DFT results

According to GGA-PBEsol, orthorhombic LaBO$_{3}$ has a cell volume per atom of 12.1 A^3/atom. As measured, it has a volume of 12.52 Å³/atom (diffraction).
According to MACE-MPA-0 (machine-learned potential), SrZnAsI [Pmm2] (remark: doubtful: it relaxed to a cell whose proportions differ from the given one's by over 8%; without LO-TO splitting) has a top zone-centre optical mode of 269 1/cm.
According to PET-OMat-S (machine-learned potential), La$_{2}$Pb [P6$_{3}$/mmc] has an elastic stiffness coefficient c$_{44}$ of 20.75 GPa.
At the r2SCAN+rVV10 level, Sb$_{4}$Se$_{3}$Te$_{3}$ [Pm] shows a theoretical direct gap E$_{g}$,dir of 0.693 eV.
According to PET-OMat-S (machine-learned potential), Ti$_{2}$IrPdSi$_{4}$ [Pm] (ε_[010] = -1.5%, uniaxial) has a cell volume per atom of 14.7 A^3/atom.
At the GGA-PBE level, GaSc$_{2}$N$_{3}$ [P$\bar{3}$m1] (remark: without LO-TO splitting) shows a top zone-centre optical mode of 632 1/cm.
According to GGA-PBEsol, wurtzite AlN [P6$_{3}$mc] (sheared by +1.5% between the [0001] and [1$\bar{1}$00] axes) has a low-frequency dielectric constant of 8.6. Measurements on unstrained AlN (wurtzite, P63mc) find a static permittivity of 8.5 (300 K).
At the GGA-PBEsol level, tetragonal scheelite BiVO$_{4}$ (ε_[110] = +0.75%, uniaxial) shows a cell volume per atom of 12.6 A^3/atom. Measurements on unstrained BiVO4 (Pbcn) find a volume of 13.51 Å³/atom (diffraction).
According to HSE06@PBE, a two-dimensional crystal of HfS$_{2}$ (biaxial in-plane strain ε = +3%) has an IP of 7.18 eV.
According to GGA-PBE, Ba$_{2}$BiTaO$_{6}$ [P4/mmm] (under an applied pressure of 2.5 GPa) has a cell volume per atom of 16.1 A^3/atom.
According to rev-vdW-DF2, MoV$_{3}$S$_{8}$ [C2/m] has an electronic density of states near the Fermi level (within about 0.4 eV) of 0.790 states/eV per atom.
At the r²SCAN level, HfNb$_{2}$CN$_{2}$ [P3m1] (biaxially strained by +1% in the (11$\bar{2}$0) plane) shows a strain perpendicular to the (11$\bar{2}$0) plane of -0.773 %.
At the r²SCAN level, Hf$_{2}$ZrSe$_{6}$ [Immm] shows an electronic density of states near the Fermi level (within about 0.2 eV) of 0.249 states/eV per atom.
According to GW (G0W0 from PBE), LaAlO$_{3}$ [I4/mcm] has a theoretical direct gap E$_{g}$,dir of 4.981 eV. Experiment gives LaAlO3 (perovskite, R-3c) a band gap of 5.6 eV.
At the PBE0@PBE level, BaCaZr$_{2}$O$_{6}$ [Amm2] (using the BaSrZr$_{2}$O$_{6}$ cell parameters) shows a theoretical energy band gap of 5.96 eV.
At the PBE+D4 level, MgGaAlO$_{4}$ [Imma] shows a theoretical energy band gap of 3.91 eV.
At the MACE-MPA-0 (machine-learned potential) level, Sr$_{2}$HfTiO$_{6}$ [P4/m] (biaxially strained by -1.5% in the (001) plane) shows a total energy per atom referenced to zero strain of 5.586 meV/atom and a mean in-plane normal stress in the tension-positive convention of -4.647 GPa.
At the GGA-PBEsol level, normal spinel Mg$_{2}$TiO$_{4}$ shows a formation energy of -2.95 eV per atom. As measured, Mg2TiO4 (Fd-3m) has a formation enthalpy of -2165 kJ/mol (298 K).
According to PET-OMat-S (machine-learned potential), TaNbN$_{2}$ [Pmm2] has a lowest zone-centre optic mode frequency (negative when imaginary) of 198.4 1/cm.
According to PBE+D3(BJ), InTaSe4 [P2/m] has a density ρ of 7.025 g/cm³, an avg. NN distance r$_{NN}$ of 2.617 Å, an a of 5.875 Å, a b lattice parameter of 3.651 Å, a lattice constant c of 6.740 Å and an interaxial angle β in the conventional cell of 90.56 degrees.
According to GGA-PBE, CrFeO$_{3}$ [R32] ((11$\bar{2}$0) in-plane biaxial strain of +2.25%, no out-of-plane cell relaxation) has a theoretical energy band gap of 0.48 eV. As measured, unstrained CrFeO3 (alloy, R-3c) has a band gap of 1.67 eV (diffuse reflectance at room temperature).
At the r²SCAN level, BaAu$_{2}$ [P6/mmm] (remark: doubtful) shows an electronic density of states near the Fermi level (within about 0.2 eV) of 0.277 states/eV per atom and an average v$_{F}$ of 7.588 10⁵ m/s.
According to AM05, BiFe$_{2}$AlO$_{6}$ [R3] has a maximum local spin moment of 3.656 μB.
According to GGA-PBEsol, shandite-type Rh$_{3}$Pb$_{2}$Se$_{2}$ (under an applied pressure of 8 GPa) has a theoretical energy band gap of 0.00 eV.